compound  space group  system  theory  volume per atom [A^3/atom]  observed
GaSb  Pa-3  +0.8% biaxial strain in the (111) plane  r2SCAN  27  -
TaAs2  C2/m  -  PBEsol  18  -
Sc3TiPd4  I4/mmm  (001) in-plane biaxial strain of +1%  PBEsol  17  -
Nb3W5  Im-3m  (001) in-plane biaxial strain of -3.6%  r2SCAN  16  -
PdIn3Bi3  I4mm  -  PET-OMAD-S (machine-learned potential)  25  -
β-Li3TaO4  -  ε_[100] = -3%, uniaxial  MACE-MPA-0 (machine-learned potential)  10  unstrained Li3TaO4 (C2/c): volume = 9.39 Å³/atom (diffraction)
Pd3Ni3Ag2AuIn6  R3  -  PBEsol  18  -
WRu5Al4  P4/mmm  -  PET-OMAD-S (machine-learned potential)  13  -
Hf6Zn4CdSi  Cmmm  -  PBEsol  18  -
La4Al2O  I4/mmm  -  r2SCAN  29  -
PbS3  P21/m  P = 1.5 GPa  r²SCAN+rVV10  24  -
RbYIn2Br6  R3  -  r2SCAN  39  -
Co3GeSi  Cmcm  ↑↓↑↓ spin stacking of (100) planes  PBEsol  12  -
CoNiAl3  Imm2  (100) in-plane biaxial strain of +0.5%  PBEsol  13  -
tetragonal BaCoS2  -  -  PBEsol  20  volume = 23.32 Å³/atom (diffraction)
PdAg  Pmmn  -  PBEsol  16  -
WMoRu5Ag  Amm2  (001) in-plane biaxial strain of +1.6%  r2SCAN  15  -
L12 CoPt3  -  ε_[001] = +1%, uniaxial  MEAM (force field)  14  unstrained CoPt3 (Pm-3m): volume = 14.06 Å³/atom (diffraction)
GeSb2Se2Te2  R-3m  P = 0.5 GPa  r2SCAN  27  -
RuPd2Si4  R-3m  -  SG4  15  -
HfZrTi2As2  Cmmm  -  MACE-MPA-0 (machine-learned potential)  17  -
RhNi4  I4/mmm  (001) in-plane biaxial strain of +2%  SevenNet-l3i5 (machine-learned potential)  12  -
Ca2Pd2Sn3Pb  Cm  -  r2SCAN  24  -
Sc2LiAgSe4  Ima2  -  MACE-MPA-0+D3(BJ) (machine-learned potential)  21  -
C8H4N2  P21/c  P = 0.5 GPa  r²SCAN+D3(BJ)  11  C8H4N2 (P21/c) at ambient pressure: volume = 11.77 Å³/atom (293 K, diffraction)
TaTiRh2  P4/mmm  -  r2SCAN  15  -
C10H8Br2Cl2N2Pt  P-1  at 1 GPa  HSE06+D3(BJ)  12  C10H8Br2Cl2N2Pt (P-1) at ambient pressure: volume = 13.07 Å³/atom (150 K, diffraction)
BaCaSc4O8  F-43m  -  PBEsol  14  -
La4NiO8  Cmmm  ε_[001] = -0.5%, uniaxial  r2SCAN  14  -
LiHg2TlS4  I-42m  -  HSE06  25  -
Al5PtPd2  I4/mmm  -  EAM (force field)  15  -
Sc2PSe  Pmmn  -  PET-MAD-S 1.6 (machine-learned potential)  20  -